Calculations on orthorhombic S1 Te2 Zn3 (space group No. 21) with Stillinger-Weber (force field) yield a volume per atom of 25.5 Å³ per atom.
Calculations on a neutral silicon vacancy defect (site 1 of 4) in trigonal Ge1 Pb1 Si4 (space group No. 156) (24 atoms per supercell, pure elements as reference) with TPSS (remark: doubtful: it includes the strain energy of another functional's geometry) yield a formation energy E_f of 1.76 eV.
With rigid-ion Morse (force field), we obtain for anatase-type tin dioxide (space group No. 141) an incompressibility of 168 GPa. As measured, SnO2 (rutile, P42/mnm) has a bulk modulus of 212.31 GPa (298 K, adiabatic, Hill average from single-crystal constants, ultrasonic pulse).
With r2SCAN, we obtain for monoclinic Pb6 S1 Se2 Te3 (space group No. 8) a computed energy gap of 0.89 eV.
With MACE-MPA-0+D3(BJ) (machine-learned potential), we obtain for orthorhombic strontium zirconate (SrZrO3) (space group No. 74) a volume per atom of 14.2 Å³ per atom. In the lab, SrZrO3 (Pnma) shows a volume of 13.79 Å³/atom (diffraction).
With r2SCAN, we obtain for orthorhombic Cd1 Ga1 In1 S4 (space group No. 40) a mass per unit volume of 4.065 g/cm³, a mean NN distance of 2.333 angstrom, a lattice parameter a of 8.182 angstrom, a b-axis length of 8.173 angstrom, a c-axis lattice parameter of 10.39 angstrom and a mean In–neighbor distance (4 nearest neighbors) of 2.500 angstrom. Experimentally, Cd1 Ga1 In1 S4 (hexagonal) has a density of 4.19 g/cm³ (X-ray density).
Calculations on palladium on the titanium site (6-fold site) in monoclinic ordered Hf0.5Ti0.5O2 (space group No. 8) (1/8 substitution) with HSEsol yield a computed maximum gap around the Fermi energy of 2.648 eV and a computed energy of the lowest unoccupied state relative to the highest occupied state of 2.648 eV. Experiment gives Hf0.5Ti0.5O2 (orthorhombic, Pbcn) an optical gap of 3.42 eV (film, annealed, indirect allowed transition, XPS Hf:Ti 0.38:0.62, optical absorption).
Calculations on a (001)-oriented slab of scandium antimonide (ScSb) (ca. 12 Å thick) with PW91 yield a computed energy gap of 0.00 eV.